Computed values

Compound; Space group; Functional; Result; experiment
Fe7Ge3; C2/m; r²SCAN; "average net Bader charge per Fe atom 0.19 e; average net Bader charge per Ge atom -0.45 e"; -
Sr3CaCoO6; #167; r2SCAN+U; "hole effective mass in the ab plane 3.2 m₀; m_h* along c 3.4 m₀"; -
Ti2NbC3; #62; r²SCAN; "ε_1 at 633 nm 11; Im(ε) at 633 nm 10"; -
Nb8Sn; I4/mmm; r²SCAN; "G-modulus 32.3 GPa; Young's modulus 90.9 GPa; Poisson's ratio (μ) 0.41; D_calc 8.61 g/cc; bulk modulus (K) 167 GPa; universal anisotropy factor A_U 1.1"; -
LiV3O6; #1; r2SCAN+U; total magnetic moment per atom 0.00 Bohr magnetons per atom; -
Mg5MoRh6; #71; r²SCAN; "400–700 nm absorption cross section per volume of a sphere in water in the small-particle limit 12 μm²/μm³; 700–1350 nm absorption cross section per volume of a sphere in water in the small-particle limit 4.7 μm²/μm³"; -
Y7SbSe5; #63; r2SCAN+rVV10; "minimum Y–Se interatomic distance 2.78 Å; minimum Y–Sb interatomic distance 3.03 Å"; -
HfPdCuIn; #216; r²SCAN; "G-modulus 43.2 GPa; Young's modulus 118 GPa; Poisson's ratio (μ) 0.37; D_calc 11.4 g/cc; bulk modulus (K) 148 GPa; universal anisotropy factor A_U 3.4"; -
CsNa2PuF6; #146; r²SCAN; Pu atomic magnetic moment μ(Pu) 4.36 μ_B; -
Mg14BiSb; #187; r²SCAN; "modulus of the antimony nuclear quadrupole coupling e²Qq/h 73.5 MHz; highest-frequency Sb NQR line 22.0 MHz"; -
La5Ag2Sb; #140; r²SCAN; heat of formation -0.50 eV/atom; -
petzite Ag3AuTe2; -; r²SCAN; "G-modulus 11.6 GPa; Young's modulus 32.0 GPa; Poisson's ratio (μ) 0.38; D_calc 8.98 g/cc; bulk modulus (K) 46.2 GPa; universal anisotropy factor A_U 0.31"; density 9.1 g/cm³ (petzite), bulk modulus 52 GPa (cubic petzite, powder, high-pressure XRD)